Computed values

crystal, space group, system, theory, remark, formation energy [eV per atom], lab value
rhombohedral MgCd3Zn4O8, R-3m, -, PBEsol, -, -1.39, -
monoclinic Sc3B5P8, Pm, -, r²SCAN, doubtful: it includes the strain energy of another functional's geometry, -0.47, -
AlGa3Te4, -, two-dimensional crystal, SCAN, doubtful: it includes the strain energy of another functional's geometry, -0.29, -
InAu2Bi, P-6m2, -, SCAN, doubtful: it includes the strain energy of another functional's geometry, -0.18, -
LaIn3, Pm-3m, -, LDA, doubtful: it includes the strain energy of another functional's geometry, -0.55, "formation enthalpy = -209 kJ/mol, or -0.542 eV/atom (AuCu3 type, 298 K, calorimetry)"
tetragonal CoNiAlIn, I4/mmm, -, PBEsol, -, -0.24, -
hexagonal BiTeCl, P63mc, -, LDA, doubtful: it includes the strain energy of another functional's geometry, -0.70, "formation enthalpy = -165.2 kJ/mol, or -0.5709 eV/atom (298 K, from decomposition vapour pressure data)"
orthorhombic SnPtS2Se2, Imm2, -, PET-MAD-S 1.6 (machine-learned potential), -, -0.46, -